{"compound": "Ta2NbAsP2", "space_group": "Amm2", "system": "-3% uniaxial strain along [001], other dimensions held", "method": "HSE06", "theoretical band gap E_g [eV]": 0.00}
{"compound": "rhombohedral PtMn", "space_group": "R-3m", "method": "SCAN+rVV10", "remark": "not the ground state; doubtful", "theoretical band gap E_g [eV]": 0.00, "measured": "PtMn (P4/mmm): band gap 0 eV (metallic, no gap)"}
{"compound": "monoclinic Sr2Al2O5", "space_group": "C2/m", "method": "r2SCAN+D3(BJ)-ATM", "E_f [eV atom⁻¹]": -3.19}
{"compound": "SnPtS2TeSe", "space_group": "C2/m", "system": "-1.2% uniaxial strain along [010]", "method": "N12-SX", "theoretical E_g^dir [eV]": 1.487}
{"compound": "C5Ge4Si3", "space_group": "P3m1", "method": "r2SCAN+SOC", "volume per atom [Å3/atom]": 12.7}
{"compound": "rhombohedral BaPdInAl", "space_group": "R3m", "method": "HSE06", "K_0 [GPa]": 48}
{"compound": "tetragonal VSb2", "space_group": "I4/mcm", "system": "fixed FeSb2 cell", "method": "HSE06", "remark": "without LO-TO splitting", "highest optical phonon frequency at Γ [1/cm]": 214}
{"compound": "rhombohedral Ni4Ag", "space_group": "R-3m", "system": "fixed Pd4Ag cell", "method": "r²SCAN", "remark": "doubtful: the run may have ended in a false, metastable or unconverged electronic or spin state; without LO-TO splitting", "highest optical phonon frequency at Γ [1/cm]": 258}
{"compound": "In2GaPAs2", "space_group": "Imm2", "method": "PBEsol", "K_0 [GPa]": 63}
{"compound": "tetragonal AuO", "space_group": "P42/mmc", "method": "PBEsol", "stiffness matrix element C13 [GPa]": 135.2, "stiffness matrix element C33 [GPa]": 225.1, "stiffness matrix element C44 [GPa]": 4.46, "ν_H": 0.460}
{"compound": "tetragonal Cd2SiTe4", "space_group": "I-42m", "method": "r²SCAN", "ρ [g/cm3]": 5.182, "nearest-neighbor distance averaged over all atoms [angstrom]": 2.616, "lattice parameter a [angstrom]": 6.571, "unit cell dimension c [angstrom]": 11.33, "average Te-site bond length (first coordination sphere) [angstrom]": 2.525}
{"compound": "rhombohedral Sr2CuZn", "space_group": "R3m", "system": "fixed Sr2PtZn cell", "method": "PET-OMat-S (machine-learned potential)", "lowest optical-branch frequency at the BZ center (negative for an imaginary mode) [1/cm]": 78.80}
{"compound": "Ba2HfZrO6", "space_group": "Fm-3m", "system": "at 5 GPa", "method": "PBEsol", "remark": "without LO-TO splitting", "highest optical phonon frequency at Γ [1/cm]": 839}
{"compound": "MgLaCu2", "space_group": "Fm-3m", "system": "+3.6% biaxial strain in the (111) plane", "method": "PET-OMAD-S (machine-learned potential)", "strain energy [meV per atom]": 8.469, "mean in-plane normal stress in the tension-positive convention [GPa]": 2.498}
{"compound": "tetragonal TiNiSi4", "space_group": "P4/mmm", "method": "r²SCAN", "volume per atom [Å3/atom]": 14.6}
{"compound": "InGaN2", "space_group": "I-42d", "method": "LDA", "theoretical E_g^dir [eV]": 0.433, "measured": "In0.5Ga0.5N (alloy, wurtzite, P63mc): band gap 1.75 eV (film, 295 K, optical absorption)"}